At the DFT-LDA level, Sb substituting for Se (Sb_Se) (site 1 of 2) in KLi2NaSe2 in P4mm, #99 (1 in 8) (remark: doubtful: it includes the strain energy of another functional's geometry) shows a ΔE_sub of 3.2 eV.

According to HSE06@PBE, the (010) surface of Ta2O5 in Pmmn (13.1 Å film) has a CBM depth below vacuum of 3.9 eV. In the lab, Ta2O5 (phase not stated) shows an electron affinity of 3.2 eV.

At the GGA-PBEsol level, the (010) surface of copper indium telluride in C2/m, #12 (8.3 Å film) shows a work function Φ of 4.8 eV.

According to GGA-PBEsol, a film with its surfaces parallel to the (001) planes of nickel(II) sulfide (about 14 Å thick, with O for the outermost S) has a mean nearest-neighbour distance of 2.089 Å, a vertical distance between the top and bottom atoms of 11.96 Å and a nearest-neighbor distance between a substituted site and the rest of the film of 1.851 Å.

According to r²SCAN, LaP12Ru4 in Im-3, #204 has a lattice parameter a of 8.079 Å. As measured, it has a = 8.061 Å (filled skutterudite, 300 K, synchrotron diffraction).

At the revPBE level, the (11-20) surface of Al2CaPbSi in P3m1, #156 (6.5 Å film) shows a CBM depth below vacuum of 3.5 eV.

At the GGA-PBE level, NbSi6W2 in C2/m, #12 shows a minimum optical phonon frequency ω_min at the Γ point (imaginary modes negative) of 126.3 cm⁻¹.

According to r²SCAN, Zn substituting for Al (Zn_Al) (6-fold site) in alumina in R3m, #160 (1 in 14) has a calculated largest energy gap near the Fermi level of 4.775 eV and a calculated HOMO-LUMO gap of 0.000 eV. Experiment gives undoped Al2O3 (phase not stated) a band gap of 9.1 eV (single crystal, from linear temperature dependence to 0 K, VUV reflectance).